In the lab, C (Fd-3m) shows a zone-centre LO phonon of 1332.5 cm⁻¹ (diamond, TO and LO equal, Raman). PET-OMAD, harmonic, on a structure that the potential relaxed and DFT didn't gives cubic diamond (carbon) (remark: the same as without the splitting, since it has no polar mode) a NAC-corrected ω<sub>max</sub> at Γ of 1279 cm-1.
PBE0 gives KV2O4(IO3)3 (Ima2) a calculated min. direct gap of 3.66 eV.
vdW-DF2 gives KSi2P3 (C2/c) a calculated min. direct gap of 1.28 eV.
QSGW gives minium (trilead tetraoxide) (at the r²SCAN equilibrium geometry) a calculated min. direct gap of 3.28 eV.
Experiment gives SnCl2 (Pnma) a = 7.793, b = 4.43, c = 9.207 Å (diffraction, on the paper's own axes). PBE+D3 gives cotunnite-type tin dichloride an a of 7.737 Å, a b lattice parameter of 4.378 Å and a c lattice constant of 9.247 Å.
Experimentally, Sr(NO3)2 (Pa-3) has a formation enthalpy of -1.1313 eV/atom (single crystal, 298.15 K). optB86b-vdW gives Sr(NO<sub>3</sub>)<sub>2</sub> (strontium dinitrate) (Pa-3, No. 205) a formation enthalpy of -1.25 eV/atom.
Measurements on TaV2 (Fd-3m) find a = 7.16 Å (diffraction). MS2 gives C15 TaV<sub>2</sub> an a of 7.070 Å.
HSE06 gives cubic rubidium tetrahydridoborate (F-43m, No. 216) a mean atomic volume of 14.2 Å^3/atom.
mTASK predicts that K<sub>2</sub>AgVS<sub>4</sub> (Fddd, No. 70) (cell and ions relaxed in r2SCAN+rVV10) has a calculated min. direct gap of 2.05 eV.
Measurements on CuGeO3 (Pmma) find a = 4.796, b = 8.466, c = 2.94 Å (orthorhombic, paramagnetic undimerized, 295 K, Pbmm setting, X-ray and neutron powder diffraction, on the paper's own axes). r²SCAN gives orthorhombic CuGeO3 (Pmma) an a of 8.505 Å, a b lattice parameter of 2.949 Å and a c lattice constant of 4.845 Å.
When ZrSe2 (P-3m1) is measured, a = 3.79, c = 6.18 Å (CdI2 type). r²SCAN+D4 gives 1T-zirconium(IV) selenide (P-3m1, No. 164) an a of 3.796 Å and a c lattice constant of 6.265 Å.
In experiments on BaSnO3 (Pm-3m), the volume is 13.87 Å³/atom (diffraction). r²SCAN+D3 gives cubic barium metastannate (Pm-3m, No. 221) a mean atomic volume of 14.0 Å^3/atom.
As measured, MnPd (CuAuI type, P4/mmm) has an ordered moment of 4.4 μB (for Mn, 298 K, neutron diffraction). BLYP predicts that MnPd (Pm-3m, No. 221) has a Mn spin moment of 3.82 μB.
revPBE predicts that Ba<sub>3</sub>NiSb<sub>2</sub>O<sub>9</sub> (P6<sub>3</sub>mc, No. 186) has a formation enthalpy of -1.78 eV/atom.
When Ag5SbS4 (Cmc21) is measured, a = 7.84, b = 12.47, c = 8.54 Å (diffraction, on the paper's own axes). PBEsol gives Ag<sub>5</sub>SbS<sub>4</sub> (Cmc2<sub>1</sub>, No. 36) an a of 7.686 Å, a b lattice parameter of 12.303 Å and a c lattice constant of 8.366 Å.
BEEF-vdW gives chalcopyrite CuGaSe2 (I-42d) an isotropic modulus of rigidity of 26.6 GPa, an isotropic modulus of elasticity E of 68.6 GPa, a Poisson coefficient ν in the isotropic approximation of 0.289, an elastic constant C<sub>11</sub> of 76.6 GPa, an elastic constant C<sub>12</sub> of 43.0 GPa and an elastic constant C<sub>13</sub> of 43.4 GPa.